First-principles data

| crystal | symmetry | system | measured | theory | remark | result |
|---|---|---|---|---|---|---|
| MoW2 | P-3m1, No. 164 | +1.5% biaxial strain parallel to (0001) | - | DFT (PBEsol) | - | strain component in the direction normal to (0001) -1.188 % |
| NiCo2Mn | P4/mmm, No. 123 | - | - | LAK | - | calculated band-gap energy 0.00 eV |
| WMo3Te8 | Pmm2 | - | - | rVV10 | doubtful | m_e* 0.53 m_0 |
| MoLaSrRbO6 | F-43m, No. 216 | - | - | SCAN | - | m_e* 0.76 m_0 |
| LiMnPO4 | R-3 | - | LiMnPO4 (olivine, Pnma): ordered moment 5.2 μB (for Mn, neutron diffraction) | HSE06 hybrid DFT | not the ground state | maximum local spin moment 4.578 μB |
| BiCuCs2Cl6 | P4/mmm, No. 123 | - | - | revPBE+D3(BJ) | doubtful: it includes the strain energy of another functional's geometry | formation enthalpy -1.35 eV/atom |
| GeSb2Te4 | R-3m, No. 166 | -0.75% strain applied along the [1-100] axis | - | DFT-LDA | - | density of states N(E) averaged over approximately E_F ± 0.2 eV 0.330 states/eV per atom; energy relative to the unstrained structure 0.213 meV per atom; uniaxial stress (tension positive) -0.326 GPa |
| Ag3Se2 | P-42_1m, No. 113 | - | - | DFT (PBEsol) | - | density of states N(E) averaged over approximately E_F ± 0.2 eV 0.846 states/eV per atom |
| PbSnCl4 | - | sheet, +4% uniaxial strain along a shortest lattice vector | - | HSE06@PBE | - | conduction band minimum below the vacuum level 4.15 eV |
| ordered CsBr0.5I0.5 | P4/mmm, No. 123 | - | - | DFT (PBE) | - | a-axis lattice constant 4.523 Å; c-axis length 9.065 Å; D_calc 4.232 g/cm³; average nearest-neighbour interatomic distance 3.889 Å; shortest center-to-vertex distance in the Br coordination polyhedron 3.857 Å; longest center-to-vertex distance in the Br coordination polyhedron 3.857 Å |
| ordered In0.75Al0.25N | Cm, No. 8 | - | - | DFT (PBEsol) | - | m_e* 0.07 m_0 |
| AlYPAs | R3m, No. 160 | - | - | PET-OMAD-S (machine-learned potential) | without LO-TO splitting | highest phonon wavenumber at q = 0 (without LO–TO splitting) 398 cm^-1 |
| ordered Zr0.75Ti0.25Ga0.25Al0.75 | Pm, No. 6 | - | - | r2SCAN+D3(BJ) | - | formation enthalpy -0.49 eV/atom |
| rocksalt TiN | - | - | shear modulus 173 GPa (Brillouin scattering), Young's modulus 440 GPa, C11 625 GPa (cubic), C12 165 GPa (cubic) | DFT-LDA | - | density of states N(E) averaged over approximately E_F ± 0.2 eV 0.386 states/eV per atom; mean Fermi velocity ⟨v_F⟩ 7.556 10⁵ m/s; VRH shear modulus G 213.7 GPa; E_Hill 526.0 GPa; second-order elastic constant C11 694.1 GPa; second-order elastic constant C12 141.1 GPa |
| Ge2Sb2Te5 | Cm | - | - | PET-OMat-S (machine-learned potential) | - | V/N 32.3 Å^3/atom |
| HfNi2Si2 | I4/mmm | -2% uniaxial strain along [001] | - | DFT (PBEsol) | - | density of states N(E) averaged over approximately E_F ± 0.2 eV 0.481 states/eV per atom; energy relative to the unstrained structure 2.646 meV per atom; uniaxial stress (tension positive) -3.353 GPa |
| ZrCrCN | P4/mmm, No. 123 | - | - | HSE06 hybrid DFT | - | magnetic moment 0.66 μ_B/atom |
| CoMnSe | F-43m, No. 216 | - | - | DFT (PBE) | - | formation enthalpy -0.02 eV/atom |
| ordered WS1.5Se0.5 | P-3m1, No. 164 | - | - | r2SCAN+rVV10 | without LO-TO splitting | highest phonon wavenumber at q = 0 (without LO–TO splitting) 437 cm^-1 |
| MnAuSb | I-4m2, No. 119 | fixed CuMnSb cell | - | DFT (PBE) | - | average nearest-neighbour interatomic distance 2.638 Å; ⟨d_NN⟩ (Au site, 8-fold coordination) 2.638 Å |
| VInY2O7 | Cm, No. 8 | - | - | SCAN | doubtful: it includes the strain energy of another functional's geometry | formation enthalpy -3.04 eV/atom |
| Ga3MnMg2 | Cmcm, No. 63 | - | a = 5.432 Å (single crystal, single-crystal X-ray diffraction, on the paper's own axes) | DFT (PBE) | - | a-axis lattice constant 5.458 Å; unit-cell edge length b 8.588 Å; c-axis length 8.646 Å |
| SrAg4Sb2 | R-3m | - | - | revPBE | - | formation enthalpy -0.33 eV/atom |
| ordered TaSi0.5Ge0.5 | Pmmm, No. 47 | - | - | r2SCAN meta-GGA | doubtful | mean Fermi velocity ⟨v_F⟩ 7.667 10⁵ m/s |